Calculated properties

Within DFT-PBEsol, the (010) surface of GaAlN2 (Pmc21) (16.3 Å film) is found to have a mean distance to the nearest neighbour of 1.881 Å, a distance between the film's outermost nuclei of 14.40 Å and a shortest distance between two atoms of 1.809 Å.
Al4CuRu (R-3m) was studied in DFT-PBEsol, where its density of states within about 0.2 eV of the Fermi level equals 0.374 states/eV per atom.
Within HSE06@PBE, a slab model of the (001) surface of O4SiZr (around 8 angstroms thick, outermost oxygen swapped out for sulfur) is found to have a calculated smallest direct gap of 2.888 eV.
KAlGeO4 (P63) was studied in revPBE+D3(BJ), where its calculated band gap equals 3.93 eV.
Sulfur substituting for arsenic (site 2 of 4) in As4Ge3 (P31c) (1-in-16 replacement) was studied in DFT-PBEsol, where its substitution energy equals -0.13 eV.
Within DFT-PBE, a two-dimensional structure of GeSe2 is found to have a lattice constant a of 3.709 Å and a height between the outermost atoms of 3.071 Å.
Neutral silicon on the germanium site (site 2 of 4) in GeSi2 (P3m1) (in the silicon-rich limit, using a cell of 36 atoms) was studied in DFT (LDA), where its formation energy equals 0.02 eV.
In the lab, Cr (bcc, Im-3m) shows a mean surface energy of 2.2 J/m². Within DFT-r2SCAN, a Cr(111) slab (Im-3m) (film thickness 8.9 Å) is found to have a surface energy of 3.71 J/m2.
LaNiBN (P4/nmm) was studied in DFT (LDA), where its density of states within about 0.4 eV of the Fermi level equals 0.378 states/eV per atom.
Cu4Pt (R-3m) was studied in MEAM (force field), where its lowest optical phonon at the zone centre (negative if imaginary) equals 51.81 cm⁻¹.
Within DFT-PBEsol, a NZr(10-10) slab (P63/mmc) (film thickness 8.2 Å) is found to have a surface energy of 1.75 J/m2.
Within PBE+D3(BJ), a two-dimensional structure of ClY (R-3m) (number of layers: 2) is found to have a work function of 4.76 eV.
Within DFT-HSE06, an anti-Ruddlesden–Popper As2Ca4O(100) slab (I4/mmm) (film thickness 4.5 Å) is found to have a calculated smallest direct gap of 1.462 eV.
a CMoNTa(11-20) slab (P-6m2) (film thickness 5.4 Å) was studied in DFT-PBE, where its density of states within about 0.2 eV of the Fermi level equals 0.304 states/eV per atom.
Within DFT-PBE, a CoTi(110) slab (Pm-3m) (film thickness 8.3 Å) (remark: doubtful: it includes the strain energy of another functional's geometry) is found to have a surface energy of 1.67 J/m2.
Pb3S2Se (Imm2) was studied in HSE06@PBE, where its calculated smallest direct gap equals 0.837 eV.
A (110) film of HgSe (about 9 Å thick, with Te for the outermost Se) was studied in DFT-PBEsol, where its mean distance to the nearest neighbour equals 2.637 Å, its height between the outermost atoms equals 7.429 Å and its distance from a replaced site to the nearest atom of the rest of the film equals 2.741 Å.
an ordered Sn0.25Ge0.75(11-20) slab (R3m) (H-terminated 4.2 Å slab) was studied in DFT-PBEsol, where its electron affinity equals 3.40 eV.
SnBiSbS4 (R3m) was studied in r²SCAN+rVV10 (remark: doubtful: it includes the strain energy of another functional's geometry), where its formation energy equals -0.41 eV/atom.
a C3Ge2Si5(100) slab (C2) (film thickness 7.6 Å) was studied in DFT-PBE (remark: doubtful: it includes the strain energy of another functional's geometry), where its surface energy equals 1.49 J/m2.
ScAlN2 (P4/mmm) was studied in vdW-DF2, where its volume equals 10.8 Å³/atom.
In experiments on CrCl3 (P3212), the volume is 22.60 Å³/atom (diffraction). Within rev-vdW-DF2, rhombohedral CrCl3 (R-3) is found to have a volume of 21.8 Å³/atom.
As measured, Hf (P63/mmc) has a work function of 3.53 eV (thermal work function, thermionic). a hcp Hf(10-10) slab (film thickness 5.5 Å) was studied in DFT-PBE, where its work function equals 3.99 eV.
A neutral In-on-Ga antisite in InGaAlAs3 (P3m1) (24-atom cell, from the pure elements) was studied in DFT (LDA) (remark: doubtful: it includes the strain energy of another functional's geometry), where its formation energy equals -0.03 eV.
As measured, Lu2O3 (Ia-3) has an electron affinity of 2 eV. a Lu2O3(0001) slab (P-3m1) (film thickness 16.9 Å) was studied in DFT-PBEsol, where its electron affinity equals 2.64 eV.
Ga2SSe (P-6m2) was studied in MACE-MPA-0+D3(BJ) (machine-learned potential), where its elastic constant C44 equals 11.38 GPa and its Poisson's ratio (Hill average) equals 0.262.
Mo2S3Se3W (Cm) was studied in optB88-vdW (remark: doubtful: it includes the strain energy of another functional's geometry), where its formation energy equals -0.81 eV/atom.
an Al2CoNi(110) slab (P4/mmm) (film thickness 11.9 Å) was studied in DFT-PBEsol, where its work function equals 4.87 eV.
Within MACE-MPA-0+D3(BJ) (machine-learned potential), Al3As3GaSb (R3m) is found to have a formation energy of -0.30 eV/atom.
Within rev-vdW-DF2, a sheet of ScSnSbTe4 (R3m) (1 layer) is found to have a formation energy of -0.50 eV/atom.
Within DFT-PBE, a (110) film of CuSn4 (about 8 Å thick) (remark: doubtful) is found to have a density of states within about 0.2 eV of the Fermi level of 0.400 states/eV per atom.
Within DFT-r2SCAN, AlAs6Ga6InP2 (Cm) is found to have a calculated band gap of 1.23 eV.